Simulation summary

We ran PET-OMAD-S+D3(BJ) (machine-learned potential) on Ge5C3 (space group I-42m, no. 121) and found that its V/N is 13.9 A^3/atom. When the Ru_Se defect (site 2 of 2) in γ-GaSe (site fraction 1/14) is calculated with DFT-LDA (remark: doubtful: the moment doesn't fit the electron count, so bands are partly filled on this k-mesh), the calculated largest spacing between adjacent energy levels near the Fermi level is 0.685 eV and the calculated HOMO-LUMO gap is 0.000 eV. In the lab, undoped GaSe (R3m) shows a band gap of 2.1 eV (Photoluminescence). When NbNi2Te2Se (space group P21/m, no. 11) is calculated with HSE03+SOC, the calculated Eg is 0.00 eV. When Co3AlCu3 (space group Cm) is calculated with MACE-MPA-0 (machine-learned potential), the V/N is 12.0 A^3/atom. When the Vac_W× defect in ZrV4W (space group F-43m, no. 216) (24-site supercell) is calculated with DFT (r2SCAN), the mean outward displacement of first-shell atoms from the defect site is 0.077 Å and the largest displacement magnitude among host-lattice atoms is 0.138 Å. We ran optB88-vdW on a (11-20) slab of HfTi2MoN4 (space group P-3m1, no. 164) (d_slab = 5.9 Å) and found that its calculated Eg is 0.00 eV. We ran PET-OMAD-S (machine-learned potential) on Mg4Zr4Cu3AgIn4 (space group P-43m, no. 215) and found that its Hill-averaged shear modulus GH is 27.34 GPa, its E_VRH is 74.20 GPa, its C11 is 102.4 GPa, its C12 is 78.49 GPa, its C44 is 47.08 GPa and its maximum zone-centre vibrational frequency of the computational cell is 256.7 cm-1. When Mg3Y3Pd2Au (space group P-62m, no. 189) is calculated with PET-MAD-S 1.6 (machine-learned potential), the formation energy from the elements is -0.71 eV per atom.